{"compound": "RuRh2Al3", "space_group": "P4/mmm", "system": "keeping the RuRh2Ga3 lattice", "method": "DFT (PBEsol)", "density of states within about 0.2 eV of the Fermi energy [states/eV per atom]": 0.300}
{"compound": "SnO", "space_group": "Pnma", "method": "DFT-LDA", "remark": "doubtful: it relaxed to a cell whose proportions differ from the given one's by over 8%", "mean atomic volume [Å3/atom]": 17, "measured": "SnO (P4/nmm): volume = 17.46 Å³/atom (diffraction)"}
{"compound": "K2Li2HfTe4", "space_group": "C2/m", "method": "hybrid DFT (HSE06)", "calculated min. direct gap [eV]": 1.104, "G_VRH [GPa]": 14.97, "Young's modulus E in the Hill approximation [GPa]": 37.49, "ν (Hill average)": 0.253, "polycrystalline longitudinal elastic wave velocity v_l [km/s]": 3.075, "polycrystalline transverse sound velocity [km/s]": 1.769}
{"compound": "VPt3S3Se5", "space_group": "P3m1", "method": "rVV10", "ΔE_f [eV atom⁻¹]": -0.4}
{"compound": "MgZn2O3", "space_group": "P3m1", "system": "+1.2% [11-20] uniaxial strain", "method": "DFT (PBEsol)", "remark": "doubtful", "average ε_∞": 4.262, "isotropically averaged refractive index n(λ → ∞)": 2.064}
{"compound": "CaNb2S6", "space_group": "C2/m", "method": "hybrid DFT (HSE06)", "calculated min. direct gap [eV]": 1.888}
{"compound": "Sc5Ta4S", "space_group": "I4/mmm", "method": "DFT (r2SCAN)", "mean atomic volume [Å3/atom]": 21}
{"compound": "Ta2B", "space_group": "I4/mcm", "system": "+1.5% biaxial strain in the (001) plane", "method": "DFT (r2SCAN)", "ε_zz (z normal to the (001) plane) [%]": -1.043}
{"compound": "Pd6InSn2", "space_group": "C2/m", "method": "AM05", "density of states within about 0.2 eV of the Fermi energy [states/eV per atom]": 0.354}
{"compound": "Rb2KNF6", "space_group": "Fm-3m", "method": "DFT (PBEsol)", "bulk modulus K [GPa]": 41}
{"compound": "NbNi5", "space_group": "C2/m", "method": "DFT (PBEsol)", "wavenumber of the lowest-lying optical phonon at the Brillouin zone centre (negative if imaginary) [cm⁻¹]": 167.6}
{"compound": "Li2HPS4", "space_group": "P1", "method": "hybrid DFT (HSE06)", "calculated bandgap energy [eV]": 3.7}
{"compound": "FeF3", "space_group": "Pm-3m", "system": "↑↓↑↓ spin order", "method": "DFT (PBEsol)", "largest single-site spin moment (m_max) [Bohr magnetons]": 3.801, "energy referenced to the calculation started from parallel spins [meV per Fe atom]": -116.6, "measured": "FeF3 (pyrochlore, Fd-3m): ordered moment = 3.32 μB (for Fe, neutron diffraction)"}
{"compound": "BaTiSe3", "space_group": "Pm-3m", "method": "hybrid DFT (HSE06)", "calculated bandgap energy [eV]": 0.0, "measured": "BaTiSe3 (P31c): band gap = 0.2 eV (lowest absorption edge in polarised infrared transmission)"}
{"compound": "In3GaPAs3", "space_group": "R3m", "system": "P = 4 GPa", "method": "DFT (PBEsol)", "mean atomic volume [Å3/atom]": 25}
{"compound": "C12H16CdN2Se8", "space_group": "C2/m", "method": "rVV10", "CBM effective mass [m_0]": 1.23}
{"compound": "Pb2ZnO2Cl2", "space_group": "C2/m", "system": "keeping the Sn2ZnO2Cl2 lattice", "method": "r²SCAN+rVV10", "mean distance to the closest neighbouring atom [Å]": 2.228, "mean distance between the lead site and the 3 closest atoms [Å]": 2.325}
{"compound": "CaIn2Te4", "space_group": "I422", "method": "DFT (r2SCAN)", "C11 [GPa]": 29.17, "C12 [GPa]": 28.89, "C13 [GPa]": 13.68, "C33 [GPa]": 72.88, "C44 [GPa]": 14.81}
{"compound": "TiWAl10", "space_group": "P312", "system": "(0001) in-plane biaxial strain of +1.5%, no out-of-plane cell relaxation", "method": "DFT (PBEsol)", "density of states within about 0.4 eV of the Fermi energy [states/eV per atom]": 0.507, "spin polarization near the Fermi level [%]": -4.41, "strain energy [meV per atom]": 5.684, "average in-plane normal stress (+ tensile, − compressive) [GPa]": 3.721}
{"compound": "FrKNaAs", "space_group": "P-3m1", "method": "DFT (PBEsol)", "remark": "without LO-TO splitting", "highest-frequency Γ mode without LO–TO splitting [cm⁻¹]": 167}
{"compound": "high-temperature La2WO6", "system": "(001) in-plane biaxial strain of -2.25%, no out-of-plane cell relaxation", "method": "DFT (PBEsol)", "wavenumber of the lowest-lying optical phonon at the Brillouin zone centre (negative if imaginary) [cm⁻¹]": 32.14, "average ε_∞": 4.802, "isotropically averaged refractive index n(λ → ∞)": 2.191}
{"compound": "LiNb13O33", "space_group": "C2/m", "method": "r²SCAN+D3(BJ)", "CBM effective mass [m_0]": 0.88}
{"compound": "BaPbF6", "space_group": "R-3", "method": "rev-vdW-DF2", "remark": "doubtful", "directional harmonic mean hole mass ⟨1/m_h*⟩⁻¹ [m_0]": 3.980}
{"compound": "Ag2HgGeTe4", "space_group": "Pmn21", "method": "MACE-MPA-0 (machine-learned potential)", "bulk modulus K [GPa]": 33}
{"compound": "Co4FePtNi12", "space_group": "P-1", "system": "+2% uniaxial strain along [100]", "method": "GAM", "density of states within about 0.4 eV of the Fermi energy [states/eV per atom]": 1.214, "spin polarization near the Fermi level [%]": -76.16, "largest single-site spin moment (m_max) [Bohr magnetons]": 2.935}
{"compound": "CsCl-type MgLa", "method": "DFT (r2SCAN)", "bulk modulus K [GPa]": 34}
{"compound": "AmOCl", "space_group": "P4/nmm", "system": "+2.25% [110] uniaxial strain", "method": "AM05+U", "net magnetic moment μ [μB per atom]": 2.0}
{"compound": "RbVS2", "space_group": "R-3m", "method": "hybrid DFT (HSE06)", "largest single-site spin moment (m_max) [Bohr magnetons]": 1.905}
{"compound": "C5H5BrClN", "space_group": "Pca21", "system": "P = 1 GPa", "method": "HISS", "calculated bandgap energy [eV]": 4.6}
{"compound": "CsSnBiBr6", "space_group": "P-31c", "method": "PET-OMAD-S+D3(BJ) (machine-learned potential)", "remark": "doubtful: it relaxed to a cell whose proportions differ from the given one's by over 8%", "frequency of the highest optical mode at Γ in the computed cell [cm⁻¹]": 182.9, "energy per atom referenced to the P312 atomic arrangement [meV per atom]": -0.410}
{"compound": "Ba6Re2N6O", "space_group": "R-3", "system": "-1.6% biaxial strain parallel to (0001)", "method": "DFT (PBEsol)", "ε_zz (z normal to the (0001) plane) [%]": 1.319}
{"compound": "inverse perovskite Ti3InN", "system": "-0.8% [001] uniaxial strain", "method": "MS-PBEl", "mean atomic volume [Å3/atom]": 15}